First-principles data

crystal	symmetry	system	functional	remark	result	observed
CsCl-type RuSi	Pm-3m	-	r2SCAN	doubtful	density of states within about 0.2 eV of the Fermi level 0.105 states/eV per atom	-
ruthenium dioxide	P4_2/mnm	constrained to the RhO2 lattice	r2SCAN	-	density of states within about 0.2 eV of the Fermi level 0.492 states/eV per atom; Drude plasma energy (mean over directions) 3.524 eV; Drude plasma energy (in the basal plane) 3.572 eV; Drude plasma energy (along c) 3.427 eV; resistivity times mean free path, ρλ (mean over directions) 13.21 10⁻¹⁶ Ω m²; resistivity times mean free path, ρλ (in the basal plane) 12.90 10⁻¹⁶ Ω m²	RuO2 (P42/mnm): plasma energy = 3.16 eV (in the basal plane, for light polarised along a, at 10 K and at room temperature, from optical reflectivity, on a single crystal); unstrained RuO2 (P42/mnm): plasma energy = 5.22 eV (Drude term of Drude-Lorentz fit, bulk)